Compound	Space group	Case	lab value	Theory	Remark	net magnetic moment μ [μB/atom]
MnTe	F-43m	+1.5% biaxial strain in the (111) plane, other dimensions held	-	PBEsol+SOC	-	2.45
Co4SiGe	Pmc21	-	-	r2SCAN	-	0.53
Pd9MnTa2	I4/mmm	-	-	r²SCAN+rVV10	not the ground state	0.42
lanthanum orthoferrite	R-3c	parallel magnetic moments	LaFeO3 (orthorhombic perovskite, Pnma): saturation moment per atom = 0.0088 μB (single crystal, in a saturating field, weak ferromagnetic moment of canted antiferromagnet)	r2SCAN	-	0.98
Mn6LuSe8	Fm-3m	-1% axial strain in the [111] direction	-	r2SCAN	not the ground state	1.93
CoNiCu3	Imm2	+5.4% shear strain between [001] and [010]	-	r2SCAN	-	0.43
GaMnSc	P4/nmm	-	-	HSE06	-	1.14
NiCuAg2Co2	C2/m	-	-	r2SCAN	-	0.74
Co2Ni3	I4/mmm	on the lattice of Rh2Ni3	-	MN15-L	-	1.29
manganese perrhenate	P-3m1	-	-	rVV10	not the ground state	0.45
Ni3KF10	I-42m	-	-	PBE+U	-	0.00
CoNi2Sn	P4/mmm	-	-	LDA	-	0.25
Mn4NiC2As	P-6m2	-	-	BEEF-vdW	-	1.13
C4H12Br4FeAs	F-43m	[001], [110] shear strain component = +4.5%	-	TASK	-	0.23
CdVBr4	C2/m	up-up-down magnetic order	-	r²SCAN+D3(BJ)	-	0.17
CoCu2Sr2O2Se2	I4/mmm	-	-	HSE06	-	0.30
Nd2MnReGe2	P-4m2	-	-	mTASK	doubtful	1.91
bcc elemental iron	Im-3m	ε_biax = +2% in the (110) plane	unstrained Fe (bcc, Im-3m): saturation moment per atom = 2.2 μB	PBEsol	-	2.15
NiPd2	I4/mmm	ferromagnetic	-	rVV10	-	0.49
Fe3Mn	P4/mmm	-	-	HSE06	-	2.91
Fe6O	P-31m	-	-	HSE06	-	2.63
Ti4VS6Se4	P3m1	-	-	rVV10	-	0.07
L12 MnPt3	Pm-3m	-	saturation moment per atom = 1.03 μB (Cu3Au type, 77 K)	HSE06	-	1.27
CrWO4	P-1	-	-	HSE06	-	0.50
RuCr7	I4/mmm	-	-	optB86b-vdW+SOC	doubtful: a missing or small moment may come from starting with too little spin, or none	0.00
V3TiSSe7	Pm	-	-	r²SCAN+D3(BJ)	-	0.26
V3Ti2N5	P-6m2	-	-	N12-SX	-	0.20
FeCu4Si2S7	C2	-	-	mBJ	not the ground state	0.29
NbMnO3	R-3c	ferromagnetic (0001) planes stacked antiferromagnetically	-	BEEF-vdW	-	0.00
CrKF2Cl2	P4/mmm	lattice fixed to that of KTiF2Cl2	-	vdW-DF-cx	-	0.50
Ti2FeS4	Fd-3m	P = 4 GPa	-	optB88-vdW	-	0.00
MnPb4Se2Te3	I4mm	ε_biax = -2.4% in the (001) plane	-	WC	not the ground state	0.50